Task: estimate the revPBE+D3 result for BaLa2In2Se7 in Pbam, #55.
Answer: unit-cell parameter a 12.016 angstrom, unit cell dimension b 12.812 angstrom and c-axis lattice parameter 4.174 angstrom

Q: What does vdW-DF2 give for Cs2Ba3(P2O7)2 in P212121?
A: The unit-cell parameter a is 9.187 angstrom, the unit cell dimension b is 9.817 angstrom and the c-axis lattice parameter is 19.115 angstrom.
As measured, it has a = 9.017, b = 9.606, c = 18.689 Å (296 K, diffraction, on the paper's own axes).

Q: What does MS2 give for chalcopyrite LiInTe2 in I-42d?
A: The unit-cell parameter a is 6.473 angstrom and the c-axis lattice parameter is 12.655 angstrom.
In experiments on it, a = 6.419, c = 12.486 Å (tetragonal).

Task: estimate the PBE+U result for Ca3Fe2Si3O12 in Ia-3d.
Answer: unit-cell parameter a 12.196 angstrom
As measured, it has a = 12.03 Å (andradite (garnet, S1_4)).

Task: estimate the vdW-DF-cx result for RbBa2P5O15 in Pc, #7.
Answer: unit-cell parameter a 8.702 angstrom, unit cell dimension b 7.310 angstrom, c-axis lattice parameter 13.894 angstrom and ∠(a, c) 128.55 degrees

Task: estimate the r2SCANh result for Sm4GaSbS9 in Aea2, #41.
Answer: unit-cell parameter a 13.681 angstrom, unit cell dimension b 14.076 angstrom and c-axis lattice parameter 14.322 angstrom
In the lab, it shows a = 13.64, b = 13.983, c = 14.166 Å (293 K, diffraction, on the paper's own axes).

Task: estimate the AM05 result for LaIr3 in R-3m.
Answer: unit-cell parameter a 5.334 angstrom and c-axis lattice parameter 26.318 angstrom
Measurements on it find a = 5.32, c = 26.34 Å (rhombohedral PuNi3 type, hexagonal setting, diffraction).

Q: What does LDA give for alpha-magnesium bismuthide in P-3m1, #164?
A: The unit-cell parameter a is 4.604 angstrom and the c-axis lattice parameter is 7.269 angstrom.
Experimentally, Mg3Bi2 (P-3m1) has a = 4.675, c = 7.416 Å (La2O3 type, low-temperature alpha form).

Task: estimate the PBE0 result for Eu3Sb4S9 in Pnma, #62.
Answer: unit-cell parameter a 16.565 angstrom, unit cell dimension b 3.961 angstrom and c-axis lattice parameter 24.365 angstrom
In experiments on it, a = 16.495, b = 4.031, c = 23.843 Å (diffraction, on the paper's own axes).

Q: What does PBE give for delta-molybdenum mononitride in P63mc, #186?
A: The unit-cell parameter a is 5.746 angstrom and the c-axis lattice parameter is 5.664 angstrom.
In experiments on MoN (P63mc), a = 5.725, c = 5.608 Å (hexagonal, superstructure cell with doubled axes).

Task: estimate the vdW-DF3-opt2 result for C14 ScFe2 in P63/mmc.
Answer: unit-cell parameter a 4.847 angstrom and c-axis lattice parameter 7.961 angstrom
In experiments on it, a = 4.974, c = 8.135 Å (300 K, powder XRD).

Q: What does HSEsol give for corundum-type Mg4Ta2O9?
A: The unit-cell parameter a is 5.125 angstrom and the c-axis lattice parameter is 13.921 angstrom.
Experiment gives it a = 5.163, c = 14.035 Å (single crystal, single-crystal X-ray diffraction).

Q: What does HSE06+D3 give for bertrandite (Be4Si2O7(OH)2)?
A: The unit-cell parameter a is 8.631 angstrom, the unit cell dimension b is 15.039 angstrom and the c-axis lattice parameter is 4.529 angstrom.
In experiments on Be4Si2O7(OH)2 (Cmc21), a = 8.713, b = 15.268, c = 4.568 Å (diffraction, on the paper's own axes).

Task: estimate the vdW-DF2 result for ThO2 in Fm-3m.
Answer: unit-cell parameter a 5.730 angstrom
In experiments on it, a = 5.597 Å (Guinier X-ray powder diffraction).

Q: What does PBEsol give for double perovskite cesium sodium iron chloride in Fm-3m, #225?
A: The unit-cell parameter a is 10.263 angstrom.
Experimentally, it has a = 10.278 Å (30 K, neutron powder diffraction).

Q: What does PBE+U give for Bi2Fe4O9 in Pbam?
A: The unit-cell parameter a is 8.120 angstrom, the unit cell dimension b is 8.609 angstrom and the c-axis lattice parameter is 6.117 angstrom.
In the lab, it shows a = 7.905, b = 8.428, c = 6.005 Å (diffraction, on the paper's own axes).

Task: estimate the AM05 result for C15 LuAl2.
Answer: unit-cell parameter a 7.681 angstrom
Experimentally, LuAl2 (Fd-3m) has a = 7.744 Å (powder XRD).

Q: What does BLYP give for Y3Sc2Al3O12 in Ia-3d?
A: The unit-cell parameter a is 12.524 angstrom.
In experiments on Y3Sc2Al3O12 (Ia-3d), a = 12.271 Å (garnet).

Task: estimate the PBE result for Pd3Si in Pnma, #62.
Answer: unit-cell parameter a 5.874 angstrom, unit cell dimension b 7.624 angstrom and c-axis lattice parameter 5.307 angstrom
Experiment gives it a = 5.735, b = 7.555, c = 5.26 Å (diffraction, on the paper's own axes).

Q: What does optB86b-vdW give for sodium chloride (NaCl)?
A: The unit-cell parameter a is 5.615 angstrom.
In the lab, it shows a = 5.64 Å.

Task: estimate the r2SCAN result for thallium selenoiodide (Tl6SeI4) in P4/mnc, #128.
Answer: unit-cell parameter a 9.340 angstrom and c-axis lattice parameter 9.844 angstrom
Experimentally, it has a = 9.18, c = 9.68 Å.

Q: What does LAK give for PbBi2S4 in Pnma (remark: it relaxed far from the starting structure)?
A: The unit-cell parameter a is 12.673 angstrom, the unit cell dimension b is 4.119 angstrom and the c-axis lattice parameter is 15.105 angstrom.
As measured, it has a = 11.79, b = 14.59, c = 4.1 Å (orthorhombic galenobismutite, Pnam, Pnam setting, X-ray diffraction, on the paper's own axes).

Q: What does HSE06 give for γ-Si3N4 in Fd-3m?
A: The unit-cell parameter a is 7.711 angstrom.
Experimentally, Si3N4 (Fd-3m) has a = 7.738 Å (γ, spinel).

Q: What does HSE06 give for α-diplatinum silicide?
A: The unit-cell parameter a is 3.933 angstrom and the c-axis lattice parameter is 5.955 angstrom.
In the lab, it shows a = 3.93, c = 5.92 Å (ZrH2 type).

Q: What does vdW-DF-cx give for sodium hexafluoroaluminate (Na3AlF6) in P21/c, #14?
A: The unit-cell parameter a is 5.450 angstrom, the unit cell dimension b is 5.667 angstrom, the c-axis lattice parameter is 9.532 angstrom and the ∠(a, c) is 124.69 degrees.
Experimentally, it has a = 5.392, b = 5.601, c = 7.756 Å (monoclinic alpha phase, powder, 5 K, P21/n setting, neutron diffraction, on the paper's own axes).

Task: estimate the revPBE+D3 result for RbCuZrSe3 in Cmcm, #63.
Answer: unit-cell parameter a 3.833 angstrom, unit cell dimension b 15.001 angstrom and c-axis lattice parameter 10.077 angstrom
When it is measured, a = 3.895 Å (single crystal, 293 K, single-crystal X-ray diffraction, on the paper's own axes).

Task: estimate the vdW-DF3-opt2 result for fcc cesium.
Answer: unit-cell parameter a 7.498 angstrom

Q: What does r2SCAN give for half-Heusler HfPdSn?
A: The unit-cell parameter a is 6.323 angstrom.
As measured, it has a = 6.299 Å (diffraction).

Task: estimate the vdW-DF-cx result for C15 LuFe2 in Fd-3m.
Answer: unit-cell parameter a 7.019 angstrom
Experimentally, LuFe2 (Fd-3m) has a = 7.217 Å (MgCu2 type).

Task: estimate the BEEF-vdW result for diamond cubic Si in Fd-3m.
Answer: unit-cell parameter a 5.460 angstrom
When it is measured, a = 5.43 Å (298 K).

Task: estimate the PBEsol result for K3Mo10O30 in C2/m.
Answer: unit-cell parameter a 18.543 angstrom, unit cell dimension b 7.530 angstrom, c-axis lattice parameter 10.029 angstrom and ∠(a, c) 118.91 degrees

Task: estimate the optB86b-vdW result for molybdenum (Mo).
Answer: unit-cell parameter a 3.146 angstrom
As measured, Mo (Im-3m) has a = 3.14 Å (bcc, 293 K).